1. CeRhIn5 in P4/mmm: HSEsol V/N 22.9 Å³/atom
2. PdSe in P42/mbc: HSE06+D3 V/N 19.1 Å³/atom [experiment: volume 19.50 Å³/atom (153 K, diffraction)]